| Compound | Space group | Case | Functional | Remark | Result | measured |
|---|---|---|---|---|---|---|
| KAlS2 | I-4m2 | - | DFT (PBE) | - | volume per atom 23.2 A^3/atom | - |
| Na$_{4}$SiO$_{4}$ (tetrasodium silicate) | P$\bar{1}$ | - | DFT (PBE) | - | magnetic moment per atom 0.00 μB per atom | - |
| Ta$_{12}$Mo$_{2}$Ni$_{5}$ intermetallic | F222 | - | DFT (r2SCAN) | - | density ρ 14.64 g/cm³; cohesive energy (E$_{coh}$) 6.98 eV/atom; D(E$_{F}$) 0.92 per eV per atom | - |
| yttrium cobalt phosphide (YCo$_{4}$P$_{2}$) | P4$_{2}$/mnm | - | DFT (r2SCAN) | - | density ρ 7.12 g/cm³; cohesive energy (E$_{coh}$) 4.95 eV/atom; D(E$_{F}$) 0.52 per eV per atom | - |
| FeNiBO$_{4}$ | Pnma | - | DFT (r2SCAN) | - | site magnetic moment (max.) 3.83 μB; μ$_{0M}$ 0.00 T; energy by which FM order is favored over the best competing order -111 meV per magnetic atom | - |
| cesium iron titanium oxide (CsFeTiO$_{4}$) | P321 | transition: Néel | r2SCAN linear response, mean field | - | mean-field Néel temperature T_N from linear-response theory 1455 K | - |
| Cd$_{2}$SrTeO$_{6}$ | P$\bar{1}$ | - | r2SCAN+rVV10 | - | magnetic moment per atom 0.00 μB per atom | - |
| potassium sodium silver oxide (KNaAg$_{2}$O$_{4}$) | Pmmn | - | DFT (r2SCAN) | - | magnetic moment per atom 0.00 μB per atom | - |
| inverse perovskite Sm₃SnN | - | - | DFT (r2SCAN) | 4f moments left out | magnetic moment per atom 0.00 μB per atom | - |
| samarium vanadium rhodium silicide (Sm$_{2}$VRh$_{3}$Si$_{4}$) | C222 | - | a learned potential, on a structure that the potential relaxed and DFT didn't | - | volume after relaxation with a machine-learning interatomic potential instead of DFT 16.63 A^3/atom; energy of formation ΔE$_{f}$ from a machine-learned interatomic potential at the geometry optimized with that potential rather than DFT -0.943 eV/atom; MLIP energy above competing phases (MLIP-relaxed structure, no DFT relaxation) 52 meV/atom | - |
| SrIBr (strontium bromoiodide) | Pnma | - | hybrid DFT (HSE06) | - | computed energy band gap 4.57 eV | optical gap 5.7 eV (78 K) |
| hollandite KMo4O8 | I4/m | - | DFT (r2SCAN) | - | magnetic moment per atom 0.00 μB per atom | - |